DFT results

At the PBEsol level, PdPtBa4 (C2/m) shows a mean atomic volume of 42.9 Å³/atom.
According to HSE06, V2Cu2MgBaO8 (P-3) has a theoretical density of 4.896 g/cm³, an average nearest-neighbor distance of 1.859 Å, a unit-cell edge length a of 5.267 Å, a c-axis lattice parameter of 7.320 Å and a mean bond length between the Cu site and its 4 nearest neighbours of 2.079 Å.
At the HSE06 level, Ga2Cr (P6/mmm) shows an electronic DOS in a window of about ±0.2 eV centered on the Fermi energy of 0.305 states/eV per atom, a spin polarization around the Fermi energy of -8.17 % and a maximum local spin moment of 4.056 Bohr magnetons.
According to rev-vdW-DF2, GaCd3In2Zn2Sr2 (C2) has an electronic DOS in a window of about ±0.2 eV centered on the Fermi energy of 0.448 states/eV per atom.
At the PBEsol level, In2HgZnF10 (P-1) shows a lowest zone-center optical phonon frequency (negative if imaginary) of 18.21 1/cm, a ⟨ε∞⟩ of 2.663 and an isotropically averaged refractive index n(λ → ∞) of 1.632.
At the vdW-DF3-opt1 level, W2RuIr (I4/mmm) shows a mean atomic volume of 14.8 Å³/atom.
According to HSE06, TiSiC2 (P-4m2) has a theoretical minimum direct energy gap of 1.639 eV.
According to HSE06, HfSiC2 (Pmc21) (-1.2% biaxial strain in the (001) plane) has a mean atomic volume of 12.5 Å³/atom.
At the AK13 level, InMg2SbN4 (Pmn21) shows a ⟨ε∞⟩ of 4.962 and an isotropically averaged refractive index n(λ → ∞) of 2.228.
According to LDA, CdBi2Te2Se2 (C2) has a lowest zone-center optical phonon frequency (negative if imaginary) of 39.74 1/cm.
At the r2SCAN+D3(BJ) level, hexagonal WSi2 (P6222) (+1% biaxial strain in the (10-10) plane) shows a mean atomic volume of 13.4 Å³/atom. Experimentally, unstrained WSi2 (I4/mmm) has a volume of 13.48 Å³/atom (diffraction).
At the HSE06 level, SnIn2AgAu2 (P-4m2) (-2.25% biaxial strain in the (001) plane, other dimensions held) shows a theoretical bandgap of 0.00 eV.
At the r2SCAN+rVV10 level, ZnPb7Te8 (Pmmm) shows a theoretical minimum direct energy gap of 0.914 eV.
According to HSE06+D3(BJ), C2HgN2 (I-42d) (at 1.5 GPa) has a theoretical bandgap of 6.02 eV.
According to HSE06, La4S4TeSe (C2/m) has a highest phonon frequency at q = 0 for the cell used in the calculation of 291.7 1/cm.
At the PBEsol level, Ag2SiSe3 (P21/c) shows a mh* (harmonic average over directions) of 0.915 m_e, a GH of 14.37 GPa, a VRH Young's modulus of 38.25 GPa, a Poisson's ratio (Voigt–Reuss–Hill average) of 0.331 and a speed of sound (longitudinal, polycrystalline) of 3.152 km/s.